First-principles data

formula; symmetry; case; method; result; experiment
WMoS3Te; Pm; neutral Te-on-Mo antisite (next to 5 S and 1 Te), 24-atom cell; r2SCAN meta-GGA; "calculated largest gap near EF 0.308 eV; calculated energy gap between occupied and unoccupied states 0.091 eV"; -
Ga16P2GeAs11Sb2; P1; -; HSE06 hybrid DFT; "calculated largest gap near EF 0.839 eV; calculated energy gap between occupied and unoccupied states 0.000 eV"; -
chalcopyrite silver aluminum selenide; -; Zr dopant on an Al site, 1 out of 10; r2SCAN0; "calculated largest gap near EF 1.855 eV; calculated energy gap between occupied and unoccupied states 1.520 eV; total magnetic moment per cell 1 μB; largest atomic spin magnetic moment 0.663 μB"; undoped AgAlSe2 (I-42d): band gap 2.55 eV
monoclinic zirconia; -; Sb dopant on a Zr site, 1 out of 16; r2SCAN+D3(BJ)-ATM; "calculated largest gap near EF 2.058 eV; calculated energy gap between occupied and unoccupied states 0.515 eV"; undoped ZrO2 (P21/c): band gap 5.5 eV